First-principles data

We ran r²SCAN+U on Li4MnV3O8 in C2/m and found that its V/N is 9.0 Å³ per atom.
We ran GW (G0W0@r²SCAN) on monoclinic GeP and found that its theoretical band gap Eg is 1.21 eV. Measurements on it find a band gap of 0.9 eV.
When Cs3VCl7 in P4/mbm is calculated with HSE06 hybrid DFT, the theoretical direct gap Eg^dir is 1.95 eV.
When La5Mg4Ag in P4/mmm is calculated with r2SCAN meta-GGA, the lanthanum 5d density of states at the Fermi energy per eV per lanthanum atom is 1.21, the lanthanum 4f density of states at the Fermi energy per eV per lanthanum atom is 0.11 and the silver 4d density of states at the Fermi energy per eV per silver atom is 0.058.